crystal	space group	system	expt.	theory	remark	result
trigonal MoWSi₂C₄	P3m1, #156	-	-	r²SCAN	-	mass density 6.930 g cm⁻³; mean nearest-neighbor separation 1.923 angstrom; unit-cell parameter a 3.098 angstrom; cell parameter along the c axis 11.07 angstrom; avg. NN distance at the Mo site (4 neighbors) 2.045 angstrom
rhombohedral Ga₄BN₄As	R3m, #160	at 1 GPa	-	PET-MAD-S 1.6 (machine-learned potential)	-	volume per atom 12.4 Å^3/atom
33R-SiC	R3m	at 4 GPa	SiC (cubic, F-43m) at ambient pressure: smallest direct gap = 6.0 eV (300 K)	HSE06	-	calculated lowest direct band-gap energy E_dir 4.171 eV
tetragonal TiAu₂	I4/mmm, #139	+1.5% biaxial strain in the (110) plane	unstrained TiAu2 (I4/mmm): volume = 16.74 Å³/atom (diffraction)	GGA-PBEsol	-	volume per atom 16.9 Å^3/atom
trigonal InAl₅P₂As₄	P3m1, #156	-	-	SevenNet-0 (machine-learned potential)	-	volume per atom 23.4 Å^3/atom
In5Ga3Se8	P3m1	+1% uniaxial strain along [11-20]	-	r2SCAN+D3(BJ)	-	volume per atom 27.8 Å^3/atom
hexagonal TiNi₃SiGe	P6̄m2, #187	at 2 GPa	-	r²SCAN	-	unit-cell parameter a 4.133 angstrom; cell parameter along the c axis 4.988 angstrom; mass density 7.307 g cm⁻³; mean nearest-neighbor separation 2.403 angstrom; shortest bond length from Ge to its first coordination sphere 2.386 angstrom; longest Ge–neighbour distance in the first coordination sphere 2.706 angstrom
orthorhombic Nb₃FeCu	Fmmm, #69	-	-	r²SCAN	-	calculated bandgap energy 0.00 eV
monoclinic NbW₂Mo₈	C2/m, #12	-1.2% biaxial strain in the (001) plane	-	MACE-MPA-0 (machine-learned potential)	-	energy relative to the unstrained structure 6.048 meV/atom; mean in-plane normal stress in the tension-positive convention -5.164 GPa
octafluoronaphthalene (C₁₀F₈)	-	at 1.5 GPa	-	vdW-DF3-opt1	-	calculated lowest direct band-gap energy E_dir 2.958 eV
BaCdAsF	P4/nmm	-	-	GGA-PBEsol	doubtful	static ε_r 19.3
MnRhZn6	Fm-3m	-	-	r²SCAN	-	magnetization M 0.37 μB/atom
HfFePd6	P4/mmm	on the lattice of HfTiPd6	-	r²SCAN	-	spin polarization P close to the Fermi level -25.44 %; highest spin magnetic moment among all atomic sites 3.668 μB
tetragonal Ba₂Pt₂Pd₂As₃	I4̄m2, #119	-	-	GGA-PBEsol	-	minimum optical phonon frequency ω_min at the Γ point (imaginary modes negative) 55.82 1/cm
TiCo4Al3	I4/mmm	-	-	AM05	-	near-Fermi-level density of states (DOS, window half-width ≈ 0.2 eV) 0.716 states/eV per atom; spin polarization P close to the Fermi level 29.87 %; highest spin magnetic moment among all atomic sites 0.211 μB
tetragonal HfMn₂Ni₉	P4/mmm, #123	+1.5% uniaxial strain along [100]	-	r2SCAN+rVV10	-	calculated bandgap energy 0.00 eV
orthorhombic SbNO₂Cl₆	Cmmm, #65	-	-	r2SCAN50	-	calculated bandgap energy 5.18 eV
tetragonal Nb₄CrFe₃	P4/mmm, #123	-	-	PET-OMat-S (machine-learned potential)	-	single-crystal elastic constant C44 49.80 GPa; VRH Poisson's ratio 0.367; longitudinal wave speed c_L in a polycrystal 5.590 km/s; aggregate shear-wave velocity V_S 2.562 km/s; elastic Debye temperature θ_D 351.7 K
orthorhombic Zr₃Pd₄Si₄	Immm, #71	-	-	OFR2	doubtful: it includes the strain energy of another functional's geometry	formation energy from the elements -0.91 eV per atom
Cd2HgS3	Cc	-	-	PET-OMat-S (machine-learned potential)	-	bulk elastic modulus 52 GPa
tetragonal V₂Se	P4/nmm, #129	+0.8% uniaxial strain along [001]	-	TASK	-	near-Fermi-level density of states (DOS, window half-width ≈ 0.2 eV) 0.694 states/eV per atom
3R-tungsten disulphide	-	+1% uniaxial strain along [1-100]	-	HSE06+D3	-	mean ε_trans -0.169 %
monoclinic Pt₃NiGe₄	Pm, #6	-	-	PET-OMat-S (machine-learned potential)	without LO-TO splitting	highest phonon wavenumber at q = 0 (without LO–TO splitting) 255 1/cm
monoclinic Sn₂GeZnS₄	Pm, #6	-	-	HSE06	-	calculated lowest direct band-gap energy E_dir 1.274 eV; hole effective mass m_h* harmonically averaged over directions 0.542 m₀